First-principles data

Within r²SCAN, CuPd [Pnma] is found to have a formation energy from the elements of -0.11 eV per atom. Measurements on CuPd (Pm-3m) find a formation enthalpy of -25.3 kJ/mol, or -0.131 eV/atom.
Al₃K₂ [I4/mmm] was studied in HSE06, where its calculated VBM–CBM gap equals 0.53 eV.
BiLaBa₂O₆ [R3̄] was studied in MACE-MPA-0+D3(BJ) (machine-learned potential), where its formation energy from the elements equals -2.63 eV per atom.
MgAsP [C222] was studied in HSE06, where its strong-absorption onset (α = 10 μm⁻¹) equals 2.812 eV, its optical reflectivity at a wavelength of 589 nm equals 28.33 %, its optical constant n at 589 nm equals 3.273, its optical extinction coefficient at a wavelength of 589 nm equals 0.088, its optical constant n at 193 nm equals 1.948 and its optical extinction coefficient at a wavelength of 193 nm equals 2.338.
BiLa₃Se₂ [P3̄m1] (P = 1.5 GPa) was studied in HSE06, where its density of states within about 0.2 eV of the Fermi energy equals 0.355 states/eV per atom.
Within PBEsol, HfAg₃F₇ [R3m] (remark: doubtful) is found to have a hole effective mass mh* harmonically averaged over directions of 8.572 m₀.
Pd₂Pt₅Hg [I4/mmm] was studied in MACE-MPA-0 (machine-learned potential), where its bulk modulus equals 188 GPa.
CrPt6Bi [P4/mmm] was studied in PBEsol, where its ρ equals 18.66 g/cc, its average nearest-neighbor distance ⟨dNN⟩ equals 2.744 angstrom, its unit-cell parameter a equals 3.964 angstrom, its unit cell dimension c equals 8.106 angstrom and its mean distance d_avg of the 12 nearest atoms from the Bi site equals 2.901 angstrom.
PtSe₅SF₂ [P1] was studied in r2SCAN+rVV10 (remark: doubtful: two programs disagree under rev-vdW-DF2), where its unit-cell parameter a equals 4.289 angstrom.
Within PBEsol, Au₂V [Immm] (remark: not the ground state) is found to have a calculated VBM–CBM gap of 0.00 eV.
Within M06-HF, C₆H₆N₂O₄S [Cc] (P = 1.5 GPa) is found to have a calculated minimum direct band gap of 9.299 eV.
Within r²SCAN, Cd₂Co₃ [P4/mmm] is found to have a net spin moment of 1.04 μB per atom.
Al₈NbTi₃ [Cm] was studied in vdW-DF2 (remark: doubtful: it includes the strain energy of another functional's geometry), where its formation energy from the elements equals -0.39 eV per atom.
Within LDA+SOC, gray arsenic [R3̄m] (P = 1 GPa) is found to have a density of states within about 0.2 eV of the Fermi energy of 0.084 states/eV per atom.
ReLi₂O₃ [R3̄c] was studied in N12 (remark: not the ground state), where its formation energy from the elements equals -1.53 eV per atom.
Within PBEsol, Al5P2AsSb2 [Cm] (remark: doubtful: it relaxed to a cell whose proportions differ from the given one's by over 8%) is found to have a formation energy from the elements of -0.33 eV per atom.